First-principles data

HSE06 run on BaLiMg2 (P4/mmm) (remark: without LO-TO splitting) finished: highest zone-center phonon = 189 cm⁻¹
HSE06 run on NiPt (R-3m) (remark: without LO-TO splitting) finished: highest zone-center phonon = 226 cm⁻¹
PBEsol run on BaGa2Ge2 (I4/mmm) (remark: without LO-TO splitting) finished: highest zone-center phonon = 187 cm⁻¹
PBEsol run on YCuS2 (P3m1) (remark: without LO-TO splitting) finished: highest zone-center phonon = 346 cm⁻¹
PET-OMat-S (machine-learned potential) run on TiTa2Nb5 (I4/mmm) (remark: without LO-TO splitting) finished: highest zone-center phonon = 206 cm⁻¹
MACE-MPA-0 (machine-learned potential) run on HfFe4Pd (F-43m) (remark: without LO-TO splitting) finished: highest zone-center phonon = 247 cm⁻¹
r²SCAN run on InGa3P3As (Amm2), +1% uniaxial strain along [001] (remark: without LO-TO splitting) finished: highest zone-center phonon = 362 cm⁻¹
r²SCAN run on orthorhombic tridymite (SiO2) (C2221), 4.5 GPa (remark: without LO-TO splitting) finished: highest zone-center phonon = 1278 cm⁻¹; vs observed: SiO2 (P42/mnm) at ambient pressure: highest zone-centre phonon = 966.2 cm⁻¹ (Raman)
PBEsol run on brownmillerite Ba2In2O5 (remark: without LO-TO splitting) finished: highest zone-center phonon = 627 cm⁻¹
r²SCAN run on Si2Ge3C (Imm2), +1% biaxial strain in the (001) plane, other dimensions held (remark: without LO-TO splitting) finished: highest zone-center phonon = 638 cm⁻¹
r²SCAN run on hexagonal Mn3Ge (P63/mmc), -2.25% uniaxial strain along [0001], other dimensions held (remark: without LO-TO splitting) finished: highest zone-center phonon = 278 cm⁻¹
PBEsol run on LiHg2TlSe2O2 (C2) (remark: without LO-TO splitting) finished: highest zone-center phonon = 499 cm⁻¹
r²SCAN run on CoNiGeSi3 (R3m), +0.8% [0001] uniaxial strain (remark: without LO-TO splitting) finished: highest zone-center phonon = 376 cm⁻¹
r²SCAN+D3(BJ) run on Bi4Sb2S3 (P-3m1), biaxial ε∥ = +0.75%, (0001) plane (remark: without LO-TO splitting) finished: highest zone-center phonon = 220 cm⁻¹
PBEsol run on ScAl2N3 (Cmc21) (remark: without LO-TO splitting) finished: highest zone-center phonon = 775 cm⁻¹
PBEsol run on K2CaSn2S4 (C2/m), biaxial ε∥ = +2.4%, (100) plane (remark: without LO-TO splitting) finished: highest zone-center phonon = 310 cm⁻¹
HSE06 run on RhNi2Mg3 (P4/mmm) (remark: without LO-TO splitting) finished: highest zone-center phonon = 327 cm⁻¹
SevenNet-0 (machine-learned potential) run on In6P4SbAs (Cm), biaxial ε∥ = -3%, (010) plane (remark: without LO-TO splitting) finished: highest zone-center phonon = 321 cm⁻¹
PBEsol run on CuSi2P3 (Imm2), 9 GPa (remark: without LO-TO splitting) finished: highest zone-center phonon = 566 cm⁻¹
r²SCAN run on K2Na2ZrS3Se (Cm) (remark: without LO-TO splitting) finished: highest zone-center phonon = 381 cm⁻¹
Tersoff (force field) run on SiGe (Amm2), shear strain of +1.5% between the [100] and [001] directions (remark: without LO-TO splitting) finished: highest zone-center phonon = 499 cm⁻¹; vs observed: Si0.5Ge0.5 (diamond-type random alloy, Fd-3m): highest zone-centre phonon = 490 cm⁻¹ (film, 300 K, Raman scattering)
HSE06 run on PdIn2 (I4/mcm) (remark: without LO-TO splitting) finished: highest zone-center phonon = 191 cm⁻¹
PBEsol run on Be2CdZnTe4 (P3m1) (remark: without LO-TO splitting) finished: highest zone-center phonon = 481 cm⁻¹
PET-MAD-S 1.6 (machine-learned potential) run on PtSn3S8 (R-3m) (remark: without LO-TO splitting) finished: highest zone-center phonon = 328 cm⁻¹
AM05 run on MnPd2Pb (Fm-3m), biaxial ε∥ = +2.4%, (001) plane (remark: without LO-TO splitting) finished: highest zone-center phonon = 170 cm⁻¹
rVV10 run on HfNb2Se6 (P-31m) (remark: without LO-TO splitting) finished: highest zone-center phonon = 257 cm⁻¹
r²SCAN+D4 run on SrCu2O2 (I41/amd), +0.8% uniaxial strain along [110] (remark: without LO-TO splitting) finished: highest zone-center phonon = 614 cm⁻¹
r²SCAN run on Ge2C (I-4m2) (remark: without LO-TO splitting) finished: highest zone-center phonon = 650 cm⁻¹
PET-OMAD-S (machine-learned potential) run on VPtAl2 (P4/mmm) (remark: without LO-TO splitting) finished: highest zone-center phonon = 373 cm⁻¹
PBEsol run on HfCoNiSi3 (R3m) (remark: without LO-TO splitting) finished: highest zone-center phonon = 348 cm⁻¹
PBEsol+D3(BJ)-ATM run on Sr2GeO4 (I4/mmm), biaxial ε∥ = +2%, (001) plane (remark: without LO-TO splitting) finished: highest zone-center phonon = 587 cm⁻¹
rVV10 run on Ti2GeSSe5 (P3m1) (remark: without LO-TO splitting) finished: highest zone-center phonon = 332 cm⁻¹